NbMoS<sub>4</sub> (niobium molybdenum sulfide) (Pm, monoclinic)
functional: optB88-vdW
heat of formation: -1.17 eV per atom

Ti2Ni (I4/mcm)
functional: PET-OMat-S (machine-learned potential)
heat of formation: -0.28 eV per atom
measured: Ti2Ni (Fd-3m): formation enthalpy = -20 kcal/mol (298 K)

Pb<sub>2</sub>ZrSnO<sub>6</sub> (lead zirconium tin oxide) (P4/mmm, tetragonal)
functional: SevenNet-l3i5 (machine-learned potential)
heat of formation: -1.88 eV per atom

ordered In<sub>0.2</sub>Ga<sub>0.8</sub>P (Imm2, orthorhombic)
functional: DFT (r2SCAN)
remark: doubtful: it includes the strain energy of another functional's geometry
heat of formation: -0.47 eV per atom

Si2GeSn (R3m)
functional: DFT-PBE
heat of formation: 0.13 eV per atom

GeSc<sub>2</sub>Se<sub>2</sub>Te<sub>2</sub> (I-4m2, tetragonal)
functional: DFT (LDA)
heat of formation: -0.98 eV per atom

ditantalum pentoxide (Pmmn, orthorhombic)
functional: DFT (LDA)
heat of formation: -3.14 eV per atom
measured: Ta2O5 (phase not stated): formation enthalpy = -3.0933 eV/atom

α-CsPbI3 (Pm-3m)
functional: rSCAN
remark: doubtful: it includes the strain energy of another functional's geometry
heat of formation: -1.27 eV per atom
measured: CsPbI3 (Pnma): formation enthalpy = -538.9 kJ/mol (solution calorimetry in DMSO)